Simulation summary

Measurements on TaSe2 (P63/mmc) find a work function of 5.5 eV (film, 4 layers, in-situ ultraviolet photoemission). Calculations on a (0001) slab of 2H-tantalum diselenide [P6_3/mmc] with r²SCAN+D4 yield an electron work function of 5.5 eV. Calculations on Mg2Ni3Si [P4132] with DFT-r2SCAN yield a magnetic moment of 0.0 Bohr magnetons per atom. With DFT-r2SCAN, we obtain for orthorhombic Ni3Sr6O11 [Immm] a shear modulus of 61 GPa and an elastic modulus of 158 GPa. With r²SCAN+U, we obtain for rhombohedral MnMg2GeO6 [R3] (remark: the magnetic order is undecided) a largest atomic magnetic moment of 2.62 Bohr magnetons, a saturation magnetic polarisation Js of 0.36 T and an energy of the lowest non-ferromagnetic order relative to the ferromagnetic state of 0.0 meV per magnetic atom. With r²SCAN+rVV10, we obtain for tetragonal PZT 75/25 (Pb4Zr3TiO12) [I4mm] an energy of the next band above the CBM at the same k-point, relative to the CBM of 0.41 eV, a minimum energy spacing between the highest and second-highest valence bands near the band edge of 0.00 eV, a lowest hole effective mass in any crystal direction of 0.51 m₀, a highest hole effective mass in any crystal direction of 1.18 m₀, a depth of the highest opposite-spin valence state below the valence band maximum of 0.00 eV and a VB1–VB2 splitting at the VBM of 0.00 eV. With DFT-r2SCAN, we obtain for hexagonal Re4MoC3 [P-6m2] a magnetic moment of 0.0 Bohr magnetons per atom. With r²SCAN, against HSE06's band edges, we obtain for phosphorus substituting for sulfur in triclinic SnGaCuSeS3 [P1] a position of the defect's donor level below E_CBM of 1.61 eV, an acceptor level above the VBM of 1.02 eV and a distance of the deepest charge transition level from the closer band edge of 0.88 eV. With r²SCANh, we obtain for tetragonal Zn16RuGe8Si7As32 [P-4] a V/N of 22 Å³/atom. With r²SCAN+rVV10, against HSE06's band edges, we obtain for arsenic on the sulfur site in cubic diarsenic trisulfide (As4S6) [Fd-3m] a position of the defect's donor level below E_CBM of 1.56 eV, an acceptor level above the VBM of 2.12 eV, a distance of the deepest charge transition level from the closer band edge of 1.41 eV, a defect PL peak position of 1.66 eV and a classical barrier for nonradiative carrier capture of 1.49 eV. With DFT-r2SCAN, we obtain for Mg2Pd6Be [Fm-3m] a calculated E_gap of 0.0 eV. With DFT-r2SCAN, we obtain for Lu15TaW7TcO48 [P1] a decomposition energy (negative if stable) of 18 meV/atom. With DFT-r2SCAN, we obtain for orthorhombic Nb2AgSe4 [Pnnm] an enthalpy of formation of -0.8 eV per atom.